DFT results

formula, space group, system, functional, remark, result, experiment
trigonal Te, P3221, -, PBEsol, -, "C44 45.56 GPa; Poisson's ratio (Hill) 0.236; aggregate compressional wave velocity VP 3.204 km s⁻¹; speed of sound (shear waves, polycrystal) 1.884 km s⁻¹; Debye characteristic temperature from elastic data 195.7 K", "C44 = 31.2 GPa (trigonal, single crystal), Poisson's ratio = 0.33 (hexagonal), longitudinal speed of sound = 2610 m/s (hexagonal, 293 K), transverse speed of sound = 1.41 km/s (polycrystal, 98% dense, ultrasonic pulse-echo), Debye temperature = 153 K (low-temperature value)"
trigonal Ca2AsCl, P3m1, (0001) in-plane biaxial strain of -1.5%, PBEsol, without LO-TO splitting, highest optical phonon frequency at Γ 254 cm⁻¹, -
tetragonal TiNbO4 (titanium niobium oxide), I-4m2, shear strain of +1.12% between the [100] and [001] directions, PBE, -, magnetic moment 0.10 μ_B/atom, -
Cd2VAsO7, C2/m, C2/m order with 100% unlike pairs, PBEsol+U, -, conduction-band effective mass 0.87 m0, -
ZnSe (zinc selenide), -, -1% [111] uniaxial strain, PBEsol, -, energy difference ΔE with respect to the unstrained lattice 0.770 meV/atom; applied uniaxial stress (σ > 0 for tension) -0.996 GPa, -
monoclinic Ag4CuNiSn2 intermetallic, Pm, "-3.6% biaxial strain parallel to (001), zero out-of-plane strain", PBE, -, mean nearest-neighbour distance 2.755 Å; min. Ni–1NN distance 2.698 Å; longest Ni–neighbour distance in the first coordination sphere 3.134 Å, -
TlInI2, P4/mmm, -, MACE-MPA-0 (machine-learned potential), -, Hill shear modulus 7.17 GPa; Young's modulus (Voigt–Reuss–Hill average) 18.89 GPa; C11 30.06 GPa; C12 10.82 GPa; C13 10.67 GPa; C33 30.72 GPa, -
monoclinic IrPt4Al7 intermetallic, P2/m, pressurized to 8 GPa, PET-OMAD-S (machine-learned potential), -, mean atomic volume 16.1 A^3/atom, -
hexagonal TiAs (titanium arsenide), P63/mmc, P63/mmc before relaxation, PBE, -, bulk modulus B0 119 GPa, -
alpha-NaVO3, C2/c, "+1% biaxial strain in the (100) plane, other dimensions held", HSE06, -, theoretical band gap Eg 4.81 eV, "unstrained NaVO3 (C2/c): band gap = 3.1 eV (powder, 295 K, diffuse reflectance)"
monoclinic BaSrHfTiO6, Cm, -, PET-MAD-S 1.6 (machine-learned potential), -, mean atomic volume 13.2 A^3/atom, -
cubic Hf3NbC4 (hafnium niobium carbide), Pm-3m, -, r2SCAN, -, mean atomic volume 12.1 A^3/atom, -
monoclinic Sn2SO5, C2/m, -, SCAN, -, hole eff. mass (directional harmonic avg.) 1.317 m0, -
GaN (gallium nitride), -, -, PBEsol, -, lowest optical-branch frequency at the BZ center (negative for an imaginary mode) 136.1 cm⁻¹; average electronic part of the relative permittivity 5.860; zero-frequency electronic refractive index (directional average) 2.421, "electronic permittivity = 5.35 (hexagonal, 298 K), refractive index = 2.33 (hexagonal, at 1240 nm, at 1 eV)"
BaSrFe4, C2221, -, PBE, -, largest local spin magnetic moment μ_spin 1.880 Bohr magnetons, -
trigonal In3GaSe2S2, P3m1, (0001) in-plane biaxial strain of +1.5%, LDA, doubtful: the gap is so narrow that the bands may be inverted, hole eff. mass (directional harmonic avg.) 0.273 m0, -